First-principles data

WC run on TaTiSi2 (#71) finished: density of states N(E) averaged over approximately EF ± 0.2 eV = 0.479 states/eV per atom, mean Fermi speed = 5.441 10⁵ m/s
MACE-MPA-0 (machine-learned potential) run on In4GaSb5 (R3m), (11-20) surface, 7.0 Å film finished: surface energy γ = 0.39 J/m2
HSE06@PBE run on Te (C2) finished: calculated band gap = 0.51 eV; vs measured: Te (trigonal): band gap 0.33 eV (thermal gap)
PBE run on zinc-blende CdTe(110) surface, t_film = 6.9 Å finished: electron affinity = 3.57 eV; vs measured: CdTe (cubic, F-43m): electron affinity 4.28 eV
PET-OMat-S (machine-learned potential) run on ordered ZrS1.5Te0.5 (#156), neutral sulfur vacancy (V_S) (site 1 of 3), supercell size: 24 atoms, reference: pure elements (remark: doubtful: it includes the strain energy of another functional's geometry) finished: energy of formation = 1.86 eV
revPBE run on rock-salt SnTe(001) surface (#225), t_film = 6.3 Å (remark: doubtful: it includes the strain energy of another functional's geometry) finished: surface energy γ = 0.06 J/m2
r2SCAN run on PbAu2P2 (#63), cadmium atom occupying a gold lattice site (Cd_Au) (2-fold site), 1 out of 12 finished: cell parameter a = 3.273 angstrom, cell parameter along the b axis = 11.55 angstrom, c = 11.27 angstrom, avg. dopant–NN distance (2 neighbors) = 2.537 angstrom, relative change in volume per atom = 0.867 %
PBEsol run on InAgAu3(11-20) surface (#156), t_film = 4.6 Å (remark: doubtful: the k-mesh, or the interpolation on it, may be too coarse) finished: density of states N(E) averaged over approximately EF ± 0.2 eV = 0.284 states/eV per atom
r2SCAN run on Cu7NaO4 (#12), fluorine atom occupying an oxygen lattice site (F_O) (4-fold site), 1 out of 8 (remark: doubtful) finished: total magnetic moment per cell = 0.959 μB
PBEsol run on NiPt3Si4 (#26) finished: density of states N(E) averaged over approximately EF ± 0.4 eV = 0.264 states/eV per atom
PBE run on VTiTaHfSi8 (#8) (remark: doubtful: it includes the strain energy of another functional's geometry) finished: formation energy per atom = -0.41 eV per atom
PBEsol run on RuCo2NiSi8 (Cmmm) finished: formation energy per atom = -0.50 eV per atom
PBE run on HfSiO4(110) surface (#216), t_film = 11.7 Å finished: electron affinity = 4.74 eV
PBEsol run on ordered Sc0.5In0.5N(11-20) surface (#166), t_film = 9.8 Å finished: ionisation energy = 4.28 eV
PBE run on Mn2P2As3Br3 (#157) finished: density of states N(E) averaged over approximately EF ± 0.4 eV = 0.233 states/eV per atom, spin polarization near EF = 24.55 %, highest spin moment of any atom = 3.911 μB
PBE+D3(BJ) run on kawazulite (Bi2Te2Se) finished: formation energy per atom = -0.30 eV per atom; vs measured: formation enthalpy -102 kJ/mol (at 298 K, by electromotive force measurements)